First-principles data

rock salt magnesium selenide, neutral Se vacancy; HSE; vacancy-induced change in total magnetic moment 0.00 μ_B
Ag2HgGeSe4 (space group I-42m); HSE06+D3; ΔEf -0.24 eV per atom
KBaRhH6 (space group F-43m); r²SCAN; B0 32 GPa
Cd4BeTe5 (space group I-4), Na-on-Be substitution; r2SCAN+rVV10, against HSE06's band edges; energy of the defect's acceptor level (E_VBM = 0) 0.27 eV; ionisation energy of the defect's deepest level with respect to the closer band edge 0.27 eV
Sc17SnB36(11-23) surface (space group R-3m); r²SCAN; E_surf 2.58 J/m^2
FeNiPt2 (space group P4/mmm), (111) surface; r²SCAN; E_vac − EF 5.15 eV
potassium orthostannate (K4SnO4) (space group P-1); r²SCAN; rigidity modulus 16 GPa; modulus of elasticity in tension 41 GPa
PrNb2Ir2(001) surface (space group I4/mmm); GGA-PBEsol; E_surf 1.78 J/m^2
Tl2CaSe2 (space group R-3m); r2SCAN+rVV10; net magnetization 0.00 μB/atom
La17YBi6O36 (space group P1); r2SCANh; net magnetization 0.00 μB/atom
Li2CuF4 (space group Pc); r²SCAN; V/N 10.1 Å³ per atom
L12 YPd3 (space group Pm-3m), (111) surface; RPBE; RPBE adsorption energy of H -0.64 eV
Cu3Ru4O12(411) surface (space group Im-3); r²SCAN; E_surf 1.59 J/m^2
Ti2CdC (space group P63/mmc); GGA-PBEsol; rigidity modulus 63 GPa; modulus of elasticity in tension 162 GPa
Mg2Ru5B4(110) surface (space group Pbam); r²SCAN; E_surf 2.19 J/m^2
Sr23CuSn4O32 (space group P2/m); Slack's formula on r2SCAN's elastic constants; κ_lat at room temperature from Slack's equation 2.5 W m⁻¹ K⁻¹
MnNi7As2 (space group I4/mmm); r²SCAN; B0 169 GPa
CaAg3In2 (space group P6/mmm); r²SCAN; ΔEf -0.23 eV per atom
Sc3Se4 (space group Cmmm); r2SCAN+rVV10; density ρ 4.77 g cm⁻³; E_hull (compound itself excluded from the hull) -10 meV/atom; cohesive energy Ec 5.33 eV per atom; density of states at the Fermi level 0.29 per eV per atom
BaLaZnRuO6 (space group P1); r²SCAN; rigidity modulus 59 GPa; modulus of elasticity in tension 156 GPa
MgHg4Se5 (space group I-4); r2SCAN+rVV10; rigidity modulus 13 GPa; modulus of elasticity in tension 37 GPa
BaHf4N6 (space group Cmcm); r2SCANh; calculated band gap Eg 1.33 eV
CaIn2P2 (space group P6_3/mmc); DD-r2SCANH with spin-orbit coupling; calculated band gap Eg 1.28 eV
G-phase Mg6Ni16Si7(100) surface, ISPIN = 1; r²SCAN; E_surf 2.08 J/m^2
Mn4FeGe3 (space group P-6c2); r²SCAN; largest site-resolved magnetic moment 3.48 μ_B; μ0M 1.58 T; unsigned degree of spin polarisation at EF 17 %; FM stabilisation energy against the most favourable competing order 18 meV per magnetic atom; vs observed: Mn0.8Fe0.2Ge0.6 (alloy, P63/mcm): saturation moment per atom 1.469 μB (saturation moment per metal atom)
β-VTeO4 (space group P2_1/c); r2SCANh; calculated Eg^dir 2.99 eV; density ρ 4.98 g cm⁻³; E_hull (compound itself excluded from the hull) 5 meV/atom
CuInTeS (space group I2_12_12_1); r2SCAN+rVV10; V/N 25.1 Å³ per atom
U2Mo (space group Fmmm); r²SCAN; ΔEf 0.09 eV per atom
rhodium diselenide (RhSe2) (space group Pnma), (101) slab; r²SCAN (remark: on (101), C next to Rh, H to Rh and Se); kinetic barrier to dissociative adsorption of CH4 gas with the r2SCAN meta-GGA 1.057 eV; r2SCAN TS energy for CH4 dissociation relative to the gas-phase molecule and clean surface 1.06 eV
Be2Ge2As3P (space group C2), B-on-P substitution; the study of a defect (r2SCAN, against HSE06's band edges); defect formation energy at mid-gap under the most favorable growth conditions 2.45 eV; ΔHf of the defect at EF = E_VBM + Eg/2 on its energetically preferred site, in its most favorable growth limit 2.45 eV
Ti8Rh7Al15(112) surface (space group Imm2); r²SCAN; E_surf 2.07 J/m^2
MgBe2Te3 (space group Cmc2_1); r²SCAN; V/N 26.0 Å³ per atom